Simulation summary

At the MACE-MPA-0+D3(BJ) (machine-learned potential) level, a sheet of tetradymite (Bi2Te2S) (R-3m) (1 layer) shows a cleavage energy of 0.42 J/m². In experiments on NiBr2 (R-3m), the volume is 24.21 Å³/atom (diffraction). According to MACE-MPA-0+D3(BJ) (machine-learned potential), NiBr$_2$ (R$\bar{3}$m) has a volume of 23.0 Å³ per atom. According to PET-OMAD-S (machine-learned potential), Pb3S2Se (Immm) has a lowest optical phonon at the zone centre (negative if imaginary) of 32.18 cm⁻¹. At the DFT-PBEsol level, an ultrathin sheet of GaSBr shows an ionization energy of 6.27 eV. According to DFT-PBE, InGaAlAs$_3$ (P3m1) (remark: without LO-TO splitting) has a highest zone-center phonon of 344 cm⁻¹. At the DFT (LDA) level, an ultrathin sheet of ordered In$_{0.75}$Ga$_{0.25}$Se (Pm) (2-layer-thick film) (remark: doubtful) shows an electron affinity of 5.05 eV. According to PBE+D3(BJ), SnMoS$_4$ (Pmmn) has a lattice constant a of 3.344 Å, a lattice constant b of 11.50 Å and a lattice constant c of 6.228 Å. According to DFT-PBEsol, ordered Hg$_{0.5}$Zn$_{0.5}$Se (P3m1) (remark: without LO-TO splitting) has a highest zone-center phonon of 207 cm⁻¹.